r2SCAN gives intermetallic Ti3RuZn2 (P4/mmm, #123) a volume of 15 Å³ per atom. r2SCAN gives Cu4In2SnBi (Pmm2) a volume of 19 Å³ per atom. r2SCAN gives lithium silver aluminum selenide (LiAgAl2Se4) (I-4, #82) a volume of 24 Å³ per atom. PBEsol gives niobium vanadium boride (NbV7B8) (C2, #5) a volume of 9 Å³ per atom. PET-OMat-S (machine-learned potential) predicts that ordered Ta1.5Nb0.5IrAl3 (P3m1, #156) has a volume of 16 Å³ per atom. PET-OMat-S (machine-learned potential) predicts that ordered Hf2Mo0.25W0.75Pb (I4/mmm, #139) (remark: doubtful: it relaxed to a cell whose proportions differ from the given one's by over 8%) has a volume of 21 Å³ per atom. PBEsol gives BaYNO (Pca21) a volume of 20 Å³ per atom. r2SCAN predicts that ordered CdTe0.25Se0.5S0.25 (Cm, #8) has a volume of 29 Å³ per atom. PBEsol predicts that intermetallic EuCuGa3 (I4mm, #107) (remark: not the ground state) has a volume of 18 Å³ per atom. When it is measured, the volume is 19.39 Å³/atom (293 K, diffraction). r2SCAN predicts that ordered In0.25Ga0.75 (I4/mmm, #139) has a volume of 20 Å³ per atom. r2SCAN gives ordered Ba0.5Ca0.5Ni2Ge (P-6m2, #187) a volume of 19 Å³ per atom. r²SCAN+D3(BJ)+SOC predicts that barium strontium telluride (BaSr2Te3) (C2/c, #15) has a volume of 39 Å³ per atom.